Calculated properties

Calculations on HfSi₂O₆ (#21) with rVV10 yield a volume of 17.3 Å³ per atom. Calculations on GaAlO₃ (#161) (-1.6% biaxial strain parallel to (0001)) with GLLB-SC yield an electron effective mass m* of 0.38 m_e. Calculations on GaAlN₂ (#31) (ε_[100] = -2.4%, uniaxial) with DFT (PBE) yield a volume of 11.0 Å³ per atom. With DFT-LDA, we obtain for Cd₇S₅Se₂ (#119) (applied [001]–[110] shear of +2.25%) a direction-averaged hole mass m_h (harmonic mean) of 0.199 m_e. With AM05, we obtain for Al4PAs3 (R3m) (+3% biaxial strain in the (0001) plane) an energy difference ΔE with respect to the unstrained lattice of 19.37 meV atom⁻¹ and an average in-plane normal stress (+ tensile, − compressive) of 4.437 GPa. With DFT (r2SCAN), we obtain for Mg₄CdTe₅ (#160) a direction-averaged hole mass m_h (harmonic mean) of 0.426 m_e. Measurements on BTaO4 (I41/amd) find a volume of 8.82 Å³/atom (diffraction). Calculations on BTaO4 (I41/amd) with r2SCAN+D3(BJ) yield a volume of 8.8 Å³ per atom. Calculations on CuSbOSe (#160) with revPBE yield a calculated minimum direct energy gap of 1.046 eV. Calculations on NaScBi2As2 (Pmm2) with AM05 yield a volume of 25.5 Å³ per atom. With DFT (PBE), we obtain for Ta₂W₃NbC₆ (#8) an electronic density of states near the Fermi level (within about 0.4 eV) of 0.499 states/eV per atom. With DFT (PBE), we obtain for brookite titanium dioxide (ε_[001] = -1%, uniaxial) a longest O–neighbour distance in the first coordination sphere of 2.083 Å and an average transverse strain of 0.330 %. With DFT (r2SCAN), we obtain for Sn6S5Se (P2/m) (on the lattice of Pb6S5Se) a mean nearest-neighbour distance of 2.990 Å and an average of the 6 shortest interatomic distances from the Sn site of 3.004 Å. With DFT (PBEsol), we obtain for WMo (Cmmm) a D(E_F) of 0.521 states/eV per atom and a mean Fermi speed of 8.119 10⁵ m/s. Experimentally, unstrained CoFe (Pm-3m) has a saturation moment per atom of 2.4 μB (nearly complete atomic order). With DFT (PBE), we obtain for B2 CoFe (+2% biaxial strain parallel to (001)) a total magnetic moment per atom of 2.26 μ_B/atom. When NaMnAs (P4/nmm) is measured, a = 4.199 Å (powder, 14 K, neutron diffraction) and the density is 4.09 g/cm³ (Cu2Sb type, measured density). With DFT (PBEsol), we obtain for NaMnAs (#129) a unit cell dimension a of 4.028 Å, a cell length c of 7.029 Å, a D_calc of 4.451 g cm⁻³ and a mean nearest-neighbour distance of 2.664 Å. Calculations on MgCdZn₂Te₄ (#8) (+0.75% biaxial strain parallel to (001)) with PBE+D3(BJ) yield an electron effective mass m* of 0.11 m_e. With PET-MAD-S 1.6 (machine-learned potential), we obtain for Ba2LaTaO6 (Fm-3m) a longitudinal sound speed in the polycrystalline material of 5.247 km s⁻¹, a speed of sound (shear waves, polycrystal) of 2.719 km s⁻¹ and a Debye temperature from elastic constants of 357.0 K. With PBE+D3(BJ), we obtain for In₂B₄N₃P₃ (#38) (at 2 gigapascals) (remark: doubtful) a direction-averaged hole mass m_h (harmonic mean) of 0.633 m_e. Calculations on GaAl₆P₇ (#160) with DFT (PBEsol) yield a direction-averaged hole mass m_h (harmonic mean) of 0.347 m_e. Calculations on ZrRuC (P-62m) (-2.4% biaxial strain in the (11-20) plane) with DFT (PBEsol) yield a calculated E_gap of 0.00 eV. Calculations on lanthanum scandate (LaScO₃) (#167) with DFT (PBE) yield a direction-averaged hole mass m_h (harmonic mean) of 0.837 m_e. Calculations on WMoSi₄ (#12) (-2% biaxial strain parallel to (001)) with PET-OMAD-S (machine-learned potential) yield a volume of 12.9 Å³ per atom. With EAM (force field), we obtain for ZrAg₅ (#216) a Voigt–Reuss–Hill shear modulus of 36.72 GPa, an E_Hill of 98.82 GPa, an elastic stiffness constant C11 of 145.1 GPa, an elastic stiffness constant C12 of 87.66 GPa, an elastic stiffness constant C44 of 43.29 GPa and a Voigt-Reuss-Hill Poisson ratio ν_VRH of 0.346. Calculations on B₂NP (#187) with r2SCAN+rVV10 yield an electron effective mass m* of 0.24 m_e. With DFT (PBEsol), we obtain for PtCo₃V₂Si₂ (#6) an electronic density of states near the Fermi level (within about 0.2 eV) of 0.704 states/eV per atom. With MACE-MPA-0 (machine-learned potential), we obtain for Zn₃P₂O₈ (#15) (ε_[001] = -1.2%, uniaxial) an energy difference ΔE with respect to the unstrained lattice of 0.194 meV atom⁻¹ and a uniaxial normal stress (compression negative) of -0.368 GPa. Calculations on Ge₃C (#156) with DFT (PBE) yield a volume of 17.8 Å³ per atom. With DFT (PBE), we obtain for C15 MgZn2 (Fd-3m) (-3% biaxial strain in the (001) plane) an electronic density of states near the Fermi level (within about 0.2 eV) of 0.246 states/eV per atom and an average in-plane normal stress (+ tensile, − compressive) of -4.776 GPa. With DFT (PBE), we obtain for SiGe (#53) (applied [100]–[010] shear of +4.5%) a lowest Γ-point phonon frequency excluding acoustic modes (imaginary reported as negative) of 71.94 cm^-1. With PET-OMat-S (machine-learned potential), we obtain for Fe₃CoPdCu (#38) (remark: without LO-TO splitting) a maximum zone-center phonon frequency (no LO-TO splitting) of 256 cm^-1. With PET-OMat-S (machine-learned potential), we obtain for PdAg₃ (#139) (ε_[001] = +1.5%, uniaxial) a volume of 17.1 Å³ per atom. Calculations on a sheet of CdHgBr4 with DFT (PBEsol) yield an average two-dimensional elastic modulus E_2D of 18.07 N/m.